2H-Si0.5Ge0.5, +2.4% [11-20] uniaxial strain; revPBE (remark: doubtful: the gap is so narrow that the bands may be crossed or inverted); calculated bandgap energy 0.14 eV [experimental value: Si0.5Ge0.5 (alloy, amorphous): optical gap 1.45 eV (film, hydrogenated a-Si,Ge:H, about 50 at.% Ge, glow discharge, Tauc plot)]
Nb2SeTe3, sheet, +0.8% uniaxial strain along a shortest lattice vector; PW91; calculated bandgap energy 0.00 eV
wurtzite boron phosphide (#186); PBE0@PBE; calculated bandgap energy 2.22 eV [experimental value: BP (adamantine, F-43m): band gap 2.0 eV (300 K)]
tetragonal BaCaTi2O6 (#121), with the lattice vectors of SrCaTi2O6; MS2; calculated bandgap energy 2.50 eV
TaWMoS6, sheet; r2SCAN+SOC; calculated bandgap energy 0.00 eV
tetragonal W2CuAl5 (#123), -0.8% [100] uniaxial strain; PBEsol; calculated bandgap energy 0.00 eV
monoclinic InGa3Al4N8 (#8), +1% [001] uniaxial strain; r2SCAN+D4; calculated bandgap energy 2.52 eV
monoclinic SnGeSSe (#6); PBE0@PBE; calculated bandgap energy 1.51 eV
tetragonal Y2PtZn (#123), +1% (001) biaxial strain; PBEsol; calculated bandgap energy 0.00 eV
hexagonal Cu2CdSn (#187), +2.4% (11-20) biaxial strain, out-of-plane dimension fixed; PBEsol; calculated bandgap energy 0.00 eV
monoclinic Co2PtNiSi4 (#6), -0.5% (001) biaxial strain; PBEsol; calculated bandgap energy 0.00 eV
hexagonal hafnium carbide (HfC) (#186); HSE06; calculated bandgap energy 0.00 eV
TiSnS4, ultrathin sheet; HSE06 (remark: doubtful: the step to a band edge, which was taken from another method's bands, may not hold here); calculated bandgap energy 0.78 eV
orthorhombic B4N3P (#25); GFN1-xTB (tight binding); calculated bandgap energy 0.00 eV
Mo2SSe3, sheet, -1.6% biaxial strain in its plane; HSE06@PBE; calculated bandgap energy 2.06 eV
Si2N2O (Cmc21); HSE06@PBE; calculated bandgap energy 6.52 eV
cubic ordered Ga0.25Al0.75N (#215), +0.8% (001) biaxial strain; HSE06@PBE; calculated bandgap energy 4.58 eV [experimental value: Ga0.25Al0.75N (alloy, P63mc): band gap 5.2 eV (film, doped, 295 K, photoluminescence)]
monoclinic In2Al2S3Se (#6); PBEsol; calculated bandgap energy 1.33 eV
tetragonal magnesium chloride (MgCl2) (#136); GW (G0W0 from PBE); calculated bandgap energy 7.20 eV [experimental value: MgCl2 (R-3m): band gap 9.2 eV]
BiVBr6, sheet; PBE (remark: doubtful: the gap is so narrow that the bands may be crossed or inverted); calculated bandgap energy 0.09 eV
cubic BAl3N4 (#215); PBEsol; calculated bandgap energy 3.23 eV
rhombohedral Li2TaSbO6 (#148); PBEsol; calculated bandgap energy 2.84 eV
trigonal Sn4Ge9C3 (#156); r2SCAN; calculated bandgap energy 0.00 eV
fluorite-type cobalt disilicide, +1% (001) biaxial strain; LDA; calculated bandgap energy 0.00 eV
tetragonal InSc2AlN4 (#115), +1.5% (001) biaxial strain; r2SCAN0 (remark: doubtful: the k-points may have missed a band edge, or a crossing of bands); calculated bandgap energy 3.99 eV
tetragonal ordered Ge0.5Si0.5O2 (#109), +1% (001) biaxial strain; HSE06@PBE; calculated bandgap energy 4.87 eV
orthorhombic MgZnZr4O10 (#38); PBEsol; calculated bandgap energy 4.21 eV
CoPtNi2 (P4mm); WC; calculated bandgap energy 0.00 eV
GaAl4P5 (Imm2), at 1 GPa; HSE06@PBE; calculated bandgap energy 2.26 eV
trigonal Zr2GeO6 (#164); PBE; calculated bandgap energy 2.02 eV
LuCuNCl (P3m1); HSE06; calculated bandgap energy 3.14 eV
trigonal ZrSi7C8 (#156), with the lattice vectors of GeSi7C8; HSE06@PBE; calculated bandgap energy 1.85 eV